Calculated properties

DFT-HSE06 gives HfZrC₂ (space group R3m) a mean atomic volume of 16.1 Å³/atom.
DFT-r2SCAN predicts that Bi₂O₂Se (space group I4/mmm) (+2% equibiaxial strain in (100)) has a mean atomic volume of 19.1 Å³/atom. When unstrained Bi2O2Se (I4/mmm) is measured, the volume is 18.49 Å³/atom (diffraction).
DFT-PBEsol gives CoCN₂ (space group R3̄m) a mean atomic volume of 8.6 Å³/atom. Experiment gives CoCN2 (P63/mmc) a volume of 10.49 Å³/atom (293 K, diffraction).
DFT-PBEsol gives Al₅Ni₄Nb (space group P4/mmm) a mean atomic volume of 12.6 Å³/atom.
PET-MAD-S 1.6 (machine-learned potential) gives MoZnSrBaO₆ (space group F4̄3m) a mean atomic volume of 12.9 Å³/atom.
mBEEF predicts that PdCs₂F₃Cl (space group Amm2) has a mean atomic volume of 27.4 Å³/atom.
HISS gives RuLu₂LiO₆ (space group P2₁/c) (uniaxially strained by -2.4% along [010]) a mean atomic volume of 10.8 Å³/atom.
DFT-r2SCAN gives LaSiGe (space group P6/mmm) a mean atomic volume of 23.0 Å³/atom.
vdW-DF3-opt1 predicts that AlClIBr (space group P1) has a mean atomic volume of 28.3 Å³/atom.
DFT-r2SCAN gives Al₂In₃As₅ (space group R3m) (uniaxially strained by +3% along [0001]) a mean atomic volume of 26.6 Å³/atom.
DFT-HSE06 gives ZnPd2Cu (space group Fm-3m) a mean atomic volume of 13.8 Å³/atom.
PET-OMat-S (machine-learned potential) predicts that Cu₅Cr (space group Cmmm) has a mean atomic volume of 12.3 Å³/atom.
DFT-PBEsol gives antiperovskite CuCo₃N a mean atomic volume of 10.0 Å³/atom.
rev-vdW-DF2 gives RhPd₃ (space group Pm3̄m) a mean atomic volume of 14.8 Å³/atom.
BEEF-vdW gives Ti3PtSe8 (space group P-3m1) (remark: doubtful: it relaxed to a cell whose proportions differ from the given one's by over 8%) a mean atomic volume of 24.4 Å³/atom.
rev-vdW-DF2 gives 2H-MoTe₂ (-2% equibiaxial strain in (0001)) a mean atomic volume of 24.8 Å³/atom. In experiments on unstrained MoTe2 (P63/mmc), the volume is 24.96 Å³/atom (diffraction).